DFT results

Formula, Space group, System, measured, Method, Remark, Result
ScInGa2O6, P3m1, -, -, GW (G0W0@PBE), -, calculated band gap 3.35 eV
La3RuAl2O9, Cmmm, -, -, LDA, doubtful, largest spin moment on one atom 0.000 μB
ZrSeS, P3m1, -, -, PBE+D3(BJ), -, hole mass (harmonic mean over directions) 0.305 m_e
Cu2InAlO4, P-3m1, +3.6% uniaxial strain along [1-100], -, PBE, -, mean transverse strain -0.890 %
ordered Ge0.8125Si0.1875, Cm, "-1.5% uniaxial strain along [010], other dimensions held", -, PBE, -, calculated smallest direct gap 0.182 eV
TaHf4C2N3, R-3m, "+2.4% biaxial strain in the (0001) plane, other dimensions held", -, PBEsol, -, calculated band gap 0.00 eV
cubic lead(II) zirconate, -, -, -, r²SCAN, -, energy of formation -2.71 eV/atom
ordered W0.5Mo0.5Se2, P-6m2, -, "W0.5Mo0.5Se2 (alloy, P63/mmc): smallest direct gap = 1.6 eV (80 K, reflectance)", HSE06, -, calculated smallest direct gap 1.770 eV
B2 AuZn, -, -, volume = 15.58 Å³/atom (diffraction), PBE, -, volume 16.2 Å³/atom
TaNbO5, Pm, +0.8% biaxial strain in the (001) plane, -, PET-OMAD-S (machine-learned potential), -, volume 13.9 Å³/atom
Cd4Hg2SeSTe4, C2, -, -, LDA, doubtful: it includes the strain energy of another functional's geometry, energy of formation -0.31 eV/atom
RbAu3S2, C2/m, -, -, PBE, -, hole mass (harmonic mean over directions) 1.488 m_e